Compound, Space group, Theory, Energy of formation [eV per atom], measured
MoO(PO₄), "P4/n, tetragonal", r2SCAN+U, -2.25, -
Rh3Ir3GeAs3, P-6m2, r2SCAN, -0.30, -
Se₅S, "C2, monoclinic", r2SCAN+rVV10, 0.01, -
LaSc₈Mg₂₃, "P4/mmm, tetragonal", r2SCAN, -0.03, -
discandium carbide, "R3̄m, rhombohedral", r2SCAN+D4, -0.59, -
Os₂Si, "P3̄m1, trigonal", r2SCAN+rVV10, -0.05, -
LuMg₂InO₂(PO₄)₂, "P2₁/c, monoclinic", r2SCAN+rVV10, -2.82, -
Hf4Ag2AlN2, P63/mmc, r2SCAN, -0.92, -
CaRhO₃, "R3̄, rhombohedral", r2SCAN, -1.83, -
Pt₅Bi₂Sb₄, "P3̄m1, trigonal", r2SCAN+D4, -0.39, -
Mn2Co2GaAl3, C2/m, r2SCAN, -0.33, -
Si₂O₃S, "C2/m, monoclinic", r2SCAN+rVV10, -2.40, -
CaNiSi, "Pnma, orthorhombic", r2SCAN, -0.51, -
AgCuZnSiS₄, "I4̄, tetragonal", HSE06, -0.64, -
smithsonite (ZnCO3), R-3c, r2SCAN+rVV10, -1.62, formation enthalpy = -812.78 kJ/mol (298.15 K)
CeThO4, P63mc, r2SCAN+rVV10, -3.96, -
Th2CAs, I-42d, r2SCAN+rVV10, -0.90, -
TiSi₂O₆, "C2, monoclinic", r2SCAN, -3.07, -
Cs₄Zn₃As₂S₂, "Cccm, orthorhombic", HSE06+D3, -0.87, -
RuOsP₄, "P2/m, monoclinic", r2SCAN+rVV10, -0.66, -
NaBe₄P₃, "Cmcm, orthorhombic", r2SCAN, -0.45, -
neodymium tantalate, "P2/c, monoclinic", PBEsol, -3.27, -
CsTa₇Mo₂N₁₀, "P6̄m2, hexagonal", r2SCAN+rVV10, -1.08, -
Na3In2AlTe6, I-42d, r2SCAN+rVV10, -0.74, -
Ge2TeSe, P63mc, r2SCAN+rVV10, -0.14, -
ZnIn7W12O48, P1, r2SCAN, -2.12, -
ScZr₂Co₄Ge₂Si₂, "Immm, orthorhombic", r2SCAN, -0.71, -
Ni6V2O9, C2/m, HSE06, -1.83, -
LaGa₅Pb, "P4/nmm, tetragonal", PBEsol, -0.34, -
PtGa, P4/mmm, r2SCAN, -0.49, "PtGa (P213): formation enthalpy = -115 kJ/mol, or -0.594 eV per atom (give or take 0.024, by direct synthesis calorimetry)"
IrInSi3P4, P1, r2SCAN, -0.40, -
Mn₈Co₁₃Sb₈, "F4̄3m, cubic", r2SCAN, -0.13, -